[MS2] IrLaP [I41md], Se replacing P (Se_P), 1 out of 10: density of states within about 0.4 eV of the Fermi level = 0.569 states/eV per atom
[rev-vdW-DF2] ordered In0.75Ga0.25Te0.25Se0.75 [P3m1], Sb replacing Te (Sb_Te), 1 out of 4 (remark: doubtful): net spin moment of the cell = 0.001 μB, largest spin moment on one atom = 0.000 μB
[PBE] ordered Cd0.5Hg0.5S0.5Te0.5(11-20) surface [P3m1], film thickness 8.9 Å: electron affinity = 4.47 eV
[revPBE+D3(BJ)] Cu2GaSr(11-20) surface [R-3m], film thickness 6.4 Å: work function = 3.32 eV
[PBEsol] ordered Ba0.5Ca0.5Si2 [C2221]: volume = 23.0 Å³ per atom
[r2SCAN] zinc-blende AsGa: mean electron effective mass = 0.05 electron masses [measured: electron mass 0.067 m_e (bulk)]
[PBEsol] ordered YSc0.5In0.5N2(0 1 0) surface [C2/m], film thickness 8.4 Å: mean distance to the nearest neighbour = 2.209 Å, distance between the film's outermost nuclei = 6.708 Å, shortest distance between two atoms = 2.117 Å
[rSCAN] alpha-N4Si3, neutral vacancy on the N sublattice (V_N) (site 2 of 4), 28-atom host supercell: net spin moment of the cell = 1 μB, largest spin moment on one atom = 0.112 μB
[LDA] antifluorite Na2Te(1 1 1) surface, film thickness 16.4 Å: surface energy = 0.24 J/m²
[PBE+D3(BJ)] Se6Sn2Ti [R-3]: formation energy = -0.55 eV per atom
[r²SCAN+rVV10] F4Sn [I4/mmm], isolated sheet, 3 ML: ionization potential = 11.33 eV
[HSE06@PBE] alpha-NaFeO2-type SrHfN2 [R-3m], (11-20) surface, 4.9 Å film: ionization potential = 3.28 eV
[PBEsol] B2 AgSc(1 1 0) surface [Pm-3m], film thickness 7.2 Å: work function = 3.61 eV
[r2SCAN] ordered In0.5Al0.5P0.5Sb0.5(11-20) surface [R3m], film thickness 6.3 Å: ionization potential = 5.15 eV
[optB88-vdW] ordered MoS1.5Se0.5 [P21/m], isolated sheet, 3 ML: hole mass (harmonic mean over directions) = 0.928 m_e
[PBEsol] Cs2Rb(0 1 0) surface [Fmmm], film thickness 18.9 Å: density of states within about 0.2 eV of the Fermi level = 1.128 states/eV per atom
[GFN1-xTB (tight binding)] CSi [Imm2]: theoretical band gap = 1.10 eV [measured: CSi (4H, P63mc): band gap 3.27 eV (indirect)]
[WC] ordered Cd0.25Hg0.75Se [P-43m]: shear modulus (Hill average) = 11.61 GPa, Young's modulus (Hill average) = 32.53 GPa, energy of mixing from HgSe and CdSe in the F-43m structure = 3.983 meV/atom, transverse speed of sound in a polycrystal = 1.258 km/s, elastic Debye temperature = 137.8 K
[PBEsol] Na9Sb2P [C2/m], Te substituting for Sb, 1 in 4: lattice constant a = 9.033 Å, lattice constant b = 15.63 Å, lattice constant c = 5.164 Å, mean distance from the doped site to its 14 nearest neighbours = 3.492 Å, change in volume per atom = 2.037 %
[HSE06] wurtzite MgTe, neutral vacancy on the Mg sublattice (V_Mg), 36-atom host supercell: theoretical widest gap near the Fermi level = 2.490 eV, theoretical gap between filled and empty levels = 0.108 eV, largest spin moment on one atom = 0.298 μB [measured: undoped MgTe (β, wurtzite, P63mc): band gap 3.49 eV (direct)]
[LDA] InN [F-43m]: volume = 15.0 Å³ per atom [measured: InN (P63mc): volume 15.39 Å³/atom (diffraction)]
[SevenNet-0+D3(BJ) (machine-learned potential)] ordered AlP0.6As0.4 [R3m]: volume = 21.2 Å³ per atom
[r2SCAN] C3Si13 [Pm], Sb replacing Si (Sb_Si) (site 11 of 13), 3.85% Sb doping: density of states within about 0.4 eV of the Fermi level = 0.131 states/eV per atom
[r2SCAN] Al4B4N3P5 [Imm2] (remark: doubtful: it includes the strain energy of another functional's geometry): formation energy = -0.33 eV per atom